First-principles data

r2SCAN meta-GGA gives GaIn2YN4 (space group Pm, no. 6) a volume of 15.0 Å³/atom.
r2SCAN meta-GGA predicts that indium(I) tetrafluoroborate (InBF4) (space group I-42m, no. 121) has a volume of 17.2 Å³/atom. In the lab, InBF4 (Pnma) shows a volume of 16.09 Å³/atom (diffraction).
DFT (PBEsol) predicts that Cs3PS4 (space group I-43m) has a volume of 34.5 Å³/atom.
MS-B86bl predicts that BiLu2SbO6 (space group R3, no. 146) (under biaxial strain of +0.5% in the (0001) plane) (remark: doubtful) has a volume of 17.5 Å³/atom.
DFT-LDA predicts that RuMnTa2 (space group Fm-3m, no. 225) has a volume of 14.4 Å³/atom.
r2SCAN meta-GGA gives SrCuPF (space group P4/nmm) a volume of 17.1 Å³/atom.
SevenNet-0 (machine-learned potential) predicts that Ga4Pt2Sc (space group R-3m, no. 166) has a volume of 17.0 Å³/atom.
DFT (PBEsol) predicts that VTi3C2Sb2 (space group P3m1, no. 156) has a volume of 14.2 Å³/atom.
r2SCAN meta-GGA predicts that Mo4NbSi (space group Amm2, no. 38) (+1% uniaxial strain parallel to [001]) has a volume of 15.5 Å³/atom.
r²SCAN+D3(BJ) gives CuC4N2H4Cl2 (space group C2/m, no. 12) (under an applied pressure of 3 GPa) a volume of 10.3 Å³/atom. Experimentally, CuC4N2H4Cl2 (C2/m) at ambient pressure has a volume of 11.66 Å³/atom (293 K, diffraction).
DFT-LDA predicts that O1-nickel dioxide has a volume of 9.1 Å³/atom.
rVV10 predicts that niobium tetrafluoride (NbF4) (space group I4/mmm, no. 139) (-2% uniaxial strain parallel to [100]) has a volume of 13.2 Å³/atom.
PET-OMAD-S (machine-learned potential) predicts that PtTa (space group Cmcm, no. 63) (under biaxial strain of -1.5% in the (010) plane) has a volume of 16.0 Å³/atom.
DFT (PBEsol) gives lutetium orthovanadate (LuVO4) (space group Cmcm, no. 63) a volume of 14.2 Å³/atom. When LuVO4 (I41/amd) is measured, the volume is 12.80 Å³/atom (298 K, diffraction).
DFT (PBEsol) gives BiNiHf (space group F-43m, no. 216) (under biaxial strain of +3% in the (110) plane) a volume of 20.2 Å³/atom.
r2SCAN meta-GGA gives copper germanium sulfide (Cu2GeS3) (space group Imm2, no. 44) a volume of 18.3 Å³/atom.